Simulation summary

Zr<sub>6</sub>ON (R32, No. 155), P<sub>i</sub> | r2SCAN meta-GGA | interstitial phosphorus binding energy 1.83 eV | ΔV on adding one P atom 15.3 Å^3 | change in total magnetic moment of the cell on adding one P atom 0.00 μ_B
tetragonal PbTb5Te4 (I4/m) | r2SCAN+rVV10 | enthalpy of formation -1.45 eV/atom
AgIn3Sb2Te2 (P-4m2) | r2SCAN meta-GGA | modulus of rigidity (G) 18 GPa | modulus of elasticity 46 GPa
mercuric telluride (F-43m, No. 216) | r2SCAN meta-GGA | calculated VBM–CBM gap 0.00 eV [experiment: band gap 0.0 eV (zincblende, 298 K, zero-gap, direct)]
La4Ga6O15 (Ima2) | HSE06 hybrid DFT | calculated min. direct gap 4.73 eV | calculated electronic band gap E<sub>g</sub> with SOC included 4.72 eV
Hf<sub>2</sub>NiAl<sub>3</sub> (R-3m, No. 166) | r2SCAN meta-GGA | D<sub>calc</sub> 8.53 g/cm3 | energy relative to the most stable decomposition products 11 meV per atom | cohesive energy E<sub>c</sub> 5.28 eV/atom | total density of states (TDOS) at E<sub>F</sub> 0.32 per eV per atom
chalcopyrite CuGaSe2 (I-42d), (110) surface | r2SCAN+rVV10 | electron affinity (semilocal DFT) 4.49 eV | ionisation potential from a semi-local functional 5.08 eV [experiment: CuGaSe2 (I-42d): electron affinity 4 eV]
Ag<sub>3</sub>Zr<sub>2</sub>F<sub>14</sub> (P-1, No. 2) | r2SCAN meta-GGA | D<sub>calc</sub> 4.53 g/cm3 | energy relative to the most stable decomposition products 25 meV per atom | cohesive energy E<sub>c</sub> 4.43 eV/atom
lithium triniobate (P2<sub>1</sub>/c, No. 14) | r2SCAN meta-GGA | volume per atom 11.5 Å³ per atom [experiment: volume 11.40 Å³/atom (diffraction)]
La<sub>2</sub>InSb(101) surface (Cmcm, No. 63) | r2SCAN meta-GGA | workfunction 3.33 eV
Pd<sub>4</sub>PbAs<sub>3</sub>(112) surface (Imm2, No. 44) | r2SCAN meta-GGA | specific surface energy 0.73 J/m2
Sc<sub>8</sub>Ti<sub>9</sub>RhB<sub>36</sub>(0001) surface (R-3m, No. 166) | GGA-PBEsol | specific surface energy 3.31 J/m2
ThAl4Si2 (Cmmm) | r2SCAN+rVV10 | D<sub>calc</sub> 5.30 g/cm3 | energy relative to the most stable decomposition products 33 meV per atom | cohesive energy E<sub>c</sub> 4.67 eV/atom | total density of states (TDOS) at E<sub>F</sub> 0.38 per eV per atom
chalcopyrite-type CuPN<sub>2</sub>(102) surface | r2SCAN+rVV10 (remark: a learned potential puts a cut that couldn't be used 0.13 J/m² lower) | electron affinity (semilocal DFT) 3.51 eV | ionisation potential from a semi-local functional 5.61 eV
Hf<sub>2</sub>Zr<sub>2</sub>O (P4/mmm, No. 123), He<sub>i</sub> | r2SCAN meta-GGA (remark: in a cell of 20 atoms) | interstitial helium binding energy -2.80 eV | ΔV on adding one He atom 6.2 Å^3
Ti<sub>7</sub>VO<sub>16</sub> (Immm, No. 71) | r2SCANh | maximum local moment m<sub>max</sub> 0.80 μ_B | spontaneous magnetization 0.00 T | energy of the lowest non-ferromagnetic order relative to the ferromagnetic state -3 meV per magnetic atom